First-principles data

Compound & Symmetry & System & Functional & Remark & Result & experiment \\
\hline
MoSSe & P-3m1, #164 & - & MACE-MPA-0+D3(BJ) (machine-learned potential) & without LO-TO splitting & highest phonon wavenumber at q = 0 (without LO–TO splitting) 425 cm-1 & MoSSe (P3m1): highest zone-centre phonon 442 cm⁻¹ (film, 1 layer, 10 K, Raman) \\
NaNbO3 & R3m, #160 & - & GW (G₀W₀@PBE) & - & calculated bandgap energy 3.9 eV & NaNbO3 (Pbcm): band gap 3.78 eV (295 K, spectroscopic ellipsometry) \\
GeSi5 & Pm, #6 & +2.4% shear strain between [010] and [001] & GFN1-xTB (tight binding) & - & total energy per atom referenced to zero strain 1.606 meV atom⁻¹; τ 0.955 GPa & - \\
TaSiGe2 & R3m, #160 & - & PBE & - & density of states within about 0.2 eV of the Fermi energy 0.645 states/eV per atom; mean Fermi velocity ⟨v_F⟩ 2.892 10⁵ m/s & - \\
tetragonal rutile SnO2 & - & +3% uniaxial strain along [001] & LDA & - & lowest optical phonon frequency at Γ (imaginary shown as negative) 109.0 cm-1 & - \\
TiSi2O6 & C2, #5 & - & PBE & - & average Ti-site bond length (4 nearest neighbors) 1.815 Å & - \\
HfTi3Ge2Si6 & P2, #3 & at 12 GPa & PBE & - & density of states within about 0.4 eV of the Fermi energy 0.336 states/eV per atom & - \\
Sn3S4Se2 & - & sheet, +1.5% uniaxial strain in its plane, at right angles to a shortest lattice vector & PBE+D3 & - & electron band mass 0.35 m₀ & - \\